First-principles data

GGA-PBE predicts that MgMn6Ga3As3 in P-6m2, hexagonal has a volume of 14.5 A^3/atom.
PBEsol+U predicts that the (010) surface of ScCu2InO4 in C2/m (6.5 Å film) has an E_vac − E_VBM of 4.81 eV.
LDA predicts that InGaPAs in Pmm2, orthorhombic has a volume of 23.4 A^3/atom.
GGA-PBE gives a (100)-oriented surface of GaIn2PAs2 in I-4m2, tetragonal (d_slab = 8.4 Å) a mean NN distance of 2.527 Å, a geometric slab thickness excluding atomic radii of 6.869 Å and a minimum nearest-neighbour distance of 2.467 Å.
r²SCAN predicts that a neutral vacant N site (Va_N) in Ti2CN in P4/mmm, tetragonal (32-atom supercell, referenced to the pure elements) (remark: doubtful: it includes the strain energy of another functional's geometry) has a ΔE_f of 3.21 eV.
WC gives a sheet of 1T-TiSe2 (3 layers thick) a calculated bandgap energy of 0.00 eV. Measurements on TiSe2 (single layer, (1x1) normal phase, P-3m1) find a band gap of 0.1 eV (monolayer, film, 300 K, ARPES).
r²SCAN+rVV10 gives a sheet of 1T-HfSe2 (3 layers thick) an E_vac − E_VBM of 5.79 eV.
GGA-PBEsol predicts that a (010)-oriented surface of LaY3O6 in Cm, monoclinic (d_slab = 5.5 Å) has an electron affinity of 1.45 eV.
LDA gives a neutral Ru vacancy (next to 4 Al and 4 Ru) in Ru3Al in Fm-3m (32-atom cell) an average outward displacement of the defect's nearest neighbors of -0.204 Å and a maximum change in position of a host atom of 0.269 Å.
GGA-PBEsol gives a neutral vacant Ru site (Va_Ru) (site 2 of 2) in Ru3IrO8 in C2/m, monoclinic (24-atom supercell) a DOS within ~0.4 eV of E_F of 0.624 states/eV per atom.
GGA-PBEsol predicts that a (10-10)-oriented surface of ScAgGe in P-62m, hexagonal (d_slab = 15.7 Å) has a vacuum work function of 4.32 eV.
LDA predicts that Te in Pm-3m, cubic has a volume of 30.4 A^3/atom. As measured, Te (P3121) has a volume of 33.94 Å³/atom (diffraction).
GGA-PBE predicts that a neutral H interstitial in zinc-blende GaP in F-43m (32-atom cell) has a calculated largest energy gap near the Fermi level of 1.040 eV and a calculated highest occupied to lowest unoccupied eigenvalue gap of 0.000 eV. Experimentally, undoped GaP (zinc blende, F-43m) has a band gap of 2.26 eV (indirect).
GGA-PBE gives a (001)-oriented surface of PtNi2 in Immm, orthorhombic (d_slab = 7.7 Å) a DOS within ~0.2 eV of E_F of 1.658 states/eV per atom, a spin polarization near the Fermi level of -72.79 % and a largest on-site spin moment of 0.835 μB.
HSE06@PBE predicts that a (100)-oriented surface of MgTa2O6 in P42/mnm, tetragonal (d_slab = 9.5 Å) has a calculated bandgap energy of 5.08 eV. Experimentally, MgTa2O6 (P42/mnm) has an optical gap of 4.28 eV (at an unstated temperature, from the absorption edge in transmission, on a single crystal).
GGA-PBEsol predicts that a (0001)-oriented surface of hcp Rh (d_slab = 6.5 Å) has a surface energy γ of 2.39 J/m2.
GGA-PBEsol predicts that Cs5RbCl6 in P-3m1 has a G_H of 6.86 GPa, a modulus of elasticity (Hill average) of 17.86 GPa, an elastic modulus C11 of 23.56 GPa, an elastic modulus C12 of 8.75 GPa and an elastic modulus C13 of 12.36 GPa.
GGA-PBEsol predicts that a (311)-oriented surface of CoCu2 in Fm-3m, cubic (d_slab = 4.9 Å) has a mean NN distance of 2.365 Å, a geometric slab thickness excluding atomic radii of 3.408 Å and a minimum nearest-neighbour distance of 2.332 Å.
HSE gives wurtzite InAs a calculated bandgap energy of 0.22 eV. As measured, InAs (wurtzite, P63mc) has a band gap of 0.48 eV (nanostructure, 10 K, polarized photocurrent spectroscopy).
GGA-PBE gives neutral interstitial Li (Li_i) in MgH4O2Cl2 in C2/m, monoclinic (36-atom supercell) a calculated largest energy gap near the Fermi level of 5.134 eV and a calculated highest occupied to lowest unoccupied eigenvalue gap of 0.000 eV.
GGA-PBE gives a (110)-oriented surface of Li4BaN2 in I41/amd, tetragonal (d_slab = 6.8 Å) an electron affinity of 1.76 eV.
PET-OMat-S (machine-learned potential) gives Cl on the S site (Cl_S) (site 2 of 5) in a sheet of ordered Hf0.4Zr0.6S2 (site fraction 1/20) a ΔE_sub of -0.66 eV.
MACE-MPA-0 (machine-learned potential) gives the neutral S self-interstitial (S_i) in KLuS2 in R-3m, rhombohedral (28-atom supercell, referenced to the pure elements) a ΔE_f of 1.48 eV.
GGA-PBE predicts that a (100)-oriented surface of KIn2Ga2 in I4/mmm, tetragonal (d_slab = 6.9 Å) has a vacuum work function of 3.54 eV.
PBE+D3(BJ) gives a neutral O interstitial in Ge3Si3N8 in R3 (28-atom cell) a calculated largest energy gap near the Fermi level of 2.489 eV and a calculated highest occupied to lowest unoccupied eigenvalue gap of 2.489 eV.
PET-OMat-S (machine-learned potential) predicts that a neutral Si interstitial in GeSi2N4 in P21/m (28-atom cell, from the pure elements) has a ΔE_f of 3.64 eV.
GGA-PBEsol predicts that a (110)-oriented surface of Sc2YN3 in I4/mmm, tetragonal (d_slab = 9.3 Å) has a mean NN distance of 2.209 Å, a geometric slab thickness excluding atomic radii of 7.130 Å and a minimum nearest-neighbour distance of 2.148 Å.
GGA-PBE predicts that a (001)-oriented surface of IrCo2 in C2/c, monoclinic (d_slab = 4.2 Å) has a vacuum work function of 5.12 eV.
LDA gives the (0001) surface of Ni3Sn in P63/mmc (6.3 Å film) (remark: doubtful) a DOS within ~0.2 eV of E_F of 1.034 states/eV per atom.
GGA-PBEsol gives a (100)-oriented surface of Ni2MnGa in I4/mmm, tetragonal (d_slab = 7.5 Å) a vacuum work function of 4.57 eV.
HSE06@PBE predicts that the (11-20) surface of InAl2Sb3 in P3m1 (4.5 Å film) has an E_vac − E_VBM of 5.35 eV.
GGA-PBE predicts that a (100)-oriented surface of orthorhombic Ag3Sn (d_slab = 4.9 Å) has a mean NN distance of 2.983 Å, a geometric slab thickness excluding atomic radii of 2.584 Å and a minimum nearest-neighbour distance of 2.976 Å.